- Y₃AgZn₂ (space group P4/mmm): r2SCAN meta-GGA lattice constant a 3.577 Å, lattice constant c 10.79 Å, density 6.080 g/cm³, mean distance to the nearest neighbour 3.093 Å
- RhNiSb (space group P4/nmm): HSE06 hybrid DFT formation energy -0.48 eV/atom
- Ga₅Al₂P₃Sb₄ (space group R3m), +3% biaxial strain in (0001), no Poisson relaxation: PET-OMAD-S (machine-learned potential) energy relative to the unstrained cell 18.37 meV/atom, mean in-plane stress, positive in tension 3.711 GPa
- CdAl₄As₄S (space group R3m): DFT (PBEsol) lowest optical phonon at the zone centre (negative if imaginary) 39.76 cm⁻¹, mean electronic relative permittivity 8.888, mean lattice thermal conductivity at 300 K 16.33 W/(m K), lattice thermal conductivity across the c axis at 300 K 20.87 W/(m K), mean lattice thermal conductivity at 300 K with a single isotope of each element 16.54 W/(m K), long-wavelength refractive index (mean over directions) 2.981
- MgCd₂Hg₂O₅ (space group P1): DFT (PBEsol) volume 15.7 Å³/atom
- TeO₂ (space group C2), at 1.5 GPa: DFT (PBEsol) volume 14.3 Å³/atom [lab value: TeO2 (P41212) at ambient pressure: volume 14.70 Å³/atom (diffraction)]
- YAl₂ScO₆ (space group P1): DFT (PBEsol) shear modulus (Hill average) 61.65 GPa, Young's modulus (Hill average) 164.3 GPa, Poisson's ratio (Hill average) 0.333, longitudinal speed of sound in a polycrystal 7.606 km/s, transverse speed of sound in a polycrystal 3.808 km/s
- tetragonal ZrO₂, [100]–[001] shear strain: +3%: r2SCAN meta-GGA mean distance to the nearest neighbour 2.070 Å, shortest distance from Zr to its first shell of neighbours 2.068 Å, longest distance from Zr to its first shell of neighbours 2.078 Å
- TiMoAlN (space group P-6m2): HSE06 hybrid DFT volume 12.9 Å³/atom
- HfOsP (space group P-62m), lattice fixed to that of TiOsP: r2SCAN meta-GGA density of states within about 0.2 eV of the Fermi level 0.520 states/eV per atom
- Gd₃ZrO (space group P-4m2), uniaxial [001] strain of -1.5%: DFT (PBEsol) mean transverse strain 0.517 %
- Zn3TeS2 (space group I212121), +3% biaxial strain in the (001) plane: r2SCAN meta-GGA volume 21.0 Å³/atom
- CsK₂Cu₃As₂ (space group R-3m): TM formation energy -0.27 eV/atom
- Zr₅Zn (space group P-62m): r2SCAN meta-GGA volume 21.8 Å³/atom
- Sr₂PtSe (space group R-3m): DFT (PBEsol) elastic constant C13 36.65 GPa, elastic constant C33 71.36 GPa, elastic constant C44 35.87 GPa, Poisson's ratio (Hill average) 0.278, longitudinal speed of sound in a polycrystal 3.510 km/s, transverse speed of sound in a polycrystal 1.947 km/s
- Ni₆GeAs (space group P4/mmm): DFT (PBEsol) volume 11.0 Å³/atom
- tetradymite-type Bi₂Se₂Te, [1-100]–[11-20] shear strain: +2.4%: r2SCAN+D3(BJ) lowest optical phonon at the zone centre (negative if imaginary) 41.07 cm⁻¹
- CdNbPt₂ (space group P4/mmm): r2SCAN meta-GGA density 14.87 g/cm³, mean distance to the nearest neighbour 2.818 Å, lattice constant a 2.880 Å, lattice constant c 8.017 Å, mean distance from the Cd site to its 12 nearest neighbours 2.906 Å
- MgZn₄SSe₄ (space group I-4m2): vdW-DF3-opt2 calculated band gap 1.45 eV
- SnPb5Si2 (space group I-4): r2SCAN meta-GGA formation energy 0.29 eV/atom
- SnSi₅ (space group I-4m2), uniaxial [001] strain of +1.5%: r2SCAN meta-GGA mean transverse strain -0.398 %
- SrGaP (space group P4/nmm): SevenNet-l3i5 (machine-learned potential) (remark: without LO-TO splitting) highest zone-center phonon 393 cm-1
- Y₄In₂O (space group I4/mmm): HSE06 hybrid DFT formation energy -1.26 eV/atom
- V2AgCu (space group P4mm): AM05 formation energy 0.21 eV/atom
- Cd₄SeS₂Te (space group Cm): HISS electron effective mass 0.16 m_e
- V₄RhAu₃ (space group I4/mmm): SevenNet-0 (machine-learned potential) shear modulus (Hill average) 38.46 GPa, Young's modulus (Hill average) 107.0 GPa, elastic constant C11 219.5 GPa, elastic constant C12 144.7 GPa, elastic constant C13 131.2 GPa, elastic constant C33 220.4 GPa
- In₃SbSe₂ (space group I4/mmm): MACE-MPA-0 (machine-learned potential) (remark: without LO-TO splitting) highest zone-center phonon 128 cm-1
- CdZnSeTe (space group P3m1), -1.5% biaxial strain in the (0001) plane: Stillinger-Weber (force field) (remark: without LO-TO splitting) highest zone-center phonon 312 cm-1
- BaRhCoSb2 (space group I-4m2): r2SCAN meta-GGA (remark: without LO-TO splitting) highest zone-center phonon 211 cm-1
- NaVI3 (space group P63/mmc): DFT (PBEsol) (remark: not the ground state) largest spin moment on one atom 2.678 μB
- SnCl₂ (space group C2/m): r2SCAN meta-GGA calculated smallest direct gap 2.687 eV [lab value: SnCl2 (Pnma): band gap 3.9 eV (300 K, diffuse reflectance)]
- B2PSb (space group R3m), +4.5% biaxial strain in the (11-20) plane, other dimensions held: r2SCAN meta-GGA mean distance to the nearest neighbour 2.084 Å, shortest distance from P to its first shell of neighbours 1.994 Å, longest distance from P to its first shell of neighbours 2.207 Å